According to HISS, YNbO₄ [C2/m] has a theoretical bandgap of 5.8 eV. In experiments on YNbO4 (C2/c), the band gap is 4.4 eV (transmittance).
According to PBEsol+D3(BJ), BaMgTe₂ [R3m] has a formation energy from the elements of -1.3 eV/atom.